DFT results

Calculations on rubidium difluoroiodate [Pca2$_1$] with r2SCAN+rVV10 yield a volume of 18 A^3/atom.
With ensemble Monte Carlo (on r2SCAN's valleys corrected by HSE06, with an input set by hand), we obtain for Sn2O3 [P21/c] (bands: hse06, direction: fastest, kelvin: 300, field: 300, length: 50, deformation: 0.5) (remark: with an input chosen by hand) an electron peak velocity v$_{peak}$ of 1.70 10⁷ cm/s, an electric field to reach 90% of the maximum electron drift velocity of 280 kV/cm, an electron drift velocity v$_d$ at E = 300 kV/cm of 1.58 10⁷ cm/s, an average energy per electron in an electric field of 300 kV/cm of 0.169 eV, an electron ⟨v⟩ over the first 50 nm travelled at F = 300 kV/cm of 1.54 10⁷ cm/s and a MC-simulated electron mobility μ$_n$ along the applied field of 180 cm2/V·s.
Calculations on SnHgSe [Cmme] with r2SCAN+rVV10 yield a formation enthalpy of -0.3 eV per atom.
Calculations on beta-copper divanadate with r²SCAN yield a compression modulus of 80 GPa. Experimentally, it has a bulk modulus of 53.9 GPa (single crystal, single-crystal X-ray diffraction in helium).
Calculations on InSc$_2$S [P6$_3$/mmc] with r2SCAN, harmonic yield a lowest zone-center optical phonon frequency from r2SCAN (imaginary modes shown as negative) of 64 cm-1, a highest Γ-point phonon frequency without LO-TO splitting (r2SCAN) of 354 cm-1, a r2SCAN frequency of the softest cell-doubling mode (imaginary shown as negative) of 39 cm-1, a softest unstable phonon frequency calculated with the r2SCAN functional (negative, or 0 if there is none) of 0 cm-1, a phonon cutoff frequency from r2SCAN of 370 cm-1 and a phonon DOS centroid (r2SCAN) of 198 cm-1.
Calculations on Zn$_5$K$_2$As$_4$ [Cmcm] with HSE06 yield a theoretical minimum vertical gap between the valence and conduction bands of 1.41 eV.
Calculations on Al$_2$ZnGeN$_4$ [I$\bar{4}$2m] with a fit to the RPA's screening (on r2SCAN's bands) yield an inverse screening radius of 1.42 Å⁻¹.
Calculations on RuSbS [P2$_1$/c] with r2SCAN+rVV10 yield a theoretical minimum vertical gap between the valence and conduction bands of 1.29 eV.
Calculations on Mg$_2$Cu$_3$SbO$_6$ [R$\bar{3}$c] with DD-RSH-CAM with spin-orbit coupling yield an offset of the lowest direct gap above the band gap calculated with DD-RSH-CAM of 0.00 eV.
With r2SCAN+U, we obtain for inverse trirutile Cr2WO6 [P42/mnm] (temperature: 900) a four-phonon contribution to the total scattering rate of heat-carrying phonons at 900 K (BTE, r2SCAN+U) of 8.5 % and a Λ$_{50}$ (r2SCAN+U phonon BTE, 900 K) of 36.4 nm.
With r²SCAN, we obtain for Al$_4$CoFe$_3$ [I4/mmm] a formation enthalpy of -0.3 eV per atom.
Calculations on Cu$_4$Ho$_2$As$_5$ [I4/mmm] with r²SCAN yield a lowest principal resistivity ρ$_{min}$ at 300 K (phonon scattering only) of 22.64 μΩ-cm.
With r2SCAN, of the electrons alone, at long wavelengths, we obtain for RbNbO$_8$P$_2$ [P2$_1$/c] a birefringence δ of 0.092 and a RI of 1.651.
With r²SCAN, we obtain for the (100) surface of IrBiO$_4$ [P2$_1$/c] an E$_{surf}$ of 0.5 J m⁻².
Calculations on AlB2-type vanadium diboride [P6/mmm] with r²SCAN yield a modulus of rigidity (G) of 257 GPa and an elastic modulus (E) of 597 GPa. Experimentally, it has a Young's modulus of 510 GPa.
Calculations on Al$_2$Ca$_3$Ge$_2$ [Immm] with r²SCAN yield a mass density of 3.06 g/cm^3, an energy above the lowest-energy combination of other phases of -12 meV atom⁻¹, a cohesive energy (E$_{coh}$) of 3.64 eV per atom and a DOS at E$_F$ of 0.24 per eV per atom.